{"formula": "Gd2O2Se", "sg": "P-3m1", "xc": "PBEsol+U", "highest spin moment of any atom [μ_B]": 6.853}
{"formula": "Al6As5Sb", "sg": "No. 156", "case": "Ge incorporated on the As sublattice (GeAs) (site 2 of 5), 20% Ge substitution", "xc": "DFT-PBE", "remark": "doubtful", "net spin magnetisation per cell [μ_B]": 0.127, "highest spin moment of any atom [μ_B]": 0.032}
{"formula": "Bi2Sb2SeTe5", "sg": "Pm", "xc": "GLLB-SC", "electron effective mass m* [mₑ]": 0.12}
{"formula": "SSe3Sn2", "sg": "No. 6", "case": "two-dimensional structure, 2L", "xc": "hybrid DFT (HSE06)", "remark": "doubtful", "E_vac − E_CBM [eV]": 5.26}
{"formula": "CoFe4", "sg": "No. 87", "case": "neutral interstitial O atom (O_i), 25-site supercell", "xc": "DFT (r2SCAN)", "electronic density of states near the Fermi level (within about 0.4 eV) [states/eV per atom]": 0.438, "spin polarization P close to the Fermi level [%]": -40.88, "net spin magnetisation per cell [μ_B]": 63.28, "highest spin moment of any atom [μ_B]": 2.885}
{"formula": "Ca2MgSi2Sr", "sg": "No. 14", "case": "La incorporated on the Ca sublattice (LaCa) (8-fold site), 1 out of 8", "xc": "DFT-PBE", "lattice parameter a [Å]": 9.983, "b-axis lattice constant [Å]": 8.871, "unit-cell parameter c [Å]": 7.469, "average bond length at the dopant site (8 nearest neighbors) [Å]": 3.332, "relative variation of the volume per atom [%]": 0.590}
{"formula": "Cl4K2Pd", "sg": "No. 123", "xc": "DFT (LDA)", "remark": "doubtful", "mh* (harmonic average over directions) [mₑ]": 2.585}
{"formula": "Al2CoNi", "sg": "No. 51", "xc": "BLYP", "remark": "doubtful: it includes the strain energy of another functional's geometry", "formation enthalpy [eV atom⁻¹]": -0.58}
{"formula": "Cd3S2Se", "sg": "No. 156", "xc": "PBE0", "theoretical max. energy gap near EF [eV]": 2.313, "theoretical E_LUMO − E_HOMO [eV]": 2.313}
{"formula": "CdHgS2", "sg": "No. 31", "xc": "DFT (r2SCAN)", "volume per atom [Å3/atom]": 25.8}
{"formula": "chalcopyrite AgGaTe2", "xc": "DFT-PBEsol", "volume per atom [Å3/atom]": 29.8, "lab value": "volume 29.51 Å³/atom (diffraction)"}
{"formula": "HfS4W", "sg": "No. 187", "case": "P incorporated on the S sublattice (PS) (next to 3 Hf), 25% P substitution", "xc": "PBE+D3(BJ)", "electronic density of states near the Fermi level (within about 0.4 eV) [states/eV per atom]": 0.257}
{"formula": "GeO4Sn (001)", "sg": "No. 14", "case": "4.9 Å slab", "xc": "hybrid DFT (HSE06)", "E_vac − E_CBM [eV]": 6.08}
{"formula": "HfO4Sn", "sg": "No. 65", "case": "N incorporated on the O sublattice (NO) (next to 2 Hf and 1 Sn), 1 out of 16", "xc": "DFT-PBE", "remark": "doubtful", "highest spin moment of any atom [μ_B]": 0.530}
{"formula": "BN", "sg": "No. 187", "case": "two-dimensional structure, 2L", "xc": "hybrid DFT (HSE06)", "remark": "doubtful", "E_vac − E_CBM [eV]": 0.97, "lab value": "BN (cubic, F-43m): electron affinity -0.3 eV"}
{"formula": "GeSi3", "sg": "P3m1", "case": "(11-20) surface, 9.6 Å film, hydrogen-capped", "xc": "DFT (LDA)", "film thickness t between the outermost non-hydrogen atom centers [Å]": 7.728, "d_min (non-H atoms only) [Å]": 2.332}
{"formula": "WMoSe4", "sg": "C2/m", "case": "sheet, 1 layer", "xc": "MACE-MPA-0 (machine-learned potential)", "remark": "doubtful: it includes the strain energy of another functional's geometry", "formation enthalpy [eV atom⁻¹]": -0.63}
{"formula": "CoCuN4Sr4", "sg": "No. 12", "xc": "MACE-MPA-0 (machine-learned potential)", "formation enthalpy [eV atom⁻¹]": -0.55}
{"formula": "CSi9", "sg": "No. 160", "case": "N incorporated on the C sublattice (NC), 1 out of 4", "xc": "DFT-PBEsol", "energy of substitution [eV]": -1.86}
{"formula": "Ga2S2Te", "sg": "No. 109", "case": "Pb incorporated on the Ga sublattice (PbGa), 1 out of 12", "xc": "DFT (LDA)", "net spin magnetisation per cell [μ_B]": 0.996, "highest spin moment of any atom [μ_B]": 0.413}
{"formula": "Ge2SiSn", "sg": "No. 156", "xc": "DFT-PBE", "volume per atom [Å3/atom]": 25.8}
{"formula": "Al3As4In (010)", "sg": "No. 8", "case": "6.1 Å slab", "xc": "DFT-PBE", "ionisation energy [eV]": 5.14}
{"formula": "SnGe", "sg": "P63mc", "xc": "DFT (LDA)", "volume per atom [Å3/atom]": 27.7}
{"formula": "Hg2STe", "sg": "P-4m2", "case": "As substituting for S, under -0.5% of biaxial strain in the (001) plane, 1 in 8", "xc": "DFT-PBEsol", "remark": "doubtful: it includes the strain energy of another functional's geometry", "energy of substitution [eV]": 0.83}